Calculated properties

| Compound | Space group | Case | Functional | Result | expt. |
|---|---|---|---|---|---|
| cubic boron arsenide | F-43m | - | PET-OMat-S (machine-learned potential) | volume 14.0 Å³/atom | volume = 13.63 Å³/atom (diffraction) |
| trigonal CaH12O6Br2 | P321 | +1% [0001] uniaxial strain | GGA-PBEsol | lattice constant a 7.989 Å; lattice constant c 3.960 Å; density 2.336 g/cm³; mean distance to the nearest neighbour 1.183 Å; shortest distance from Ca to its first shell of neighbours 2.419 Å; longest distance from Ca to its first shell of neighbours 2.573 Å | unstrained CaH12O6Br2 (P321): density = 2.29 g/cm³ (298 K); unstrained CaH12O6Br2 (P321): a = 8.164, c = 4.016 Å (diffraction) |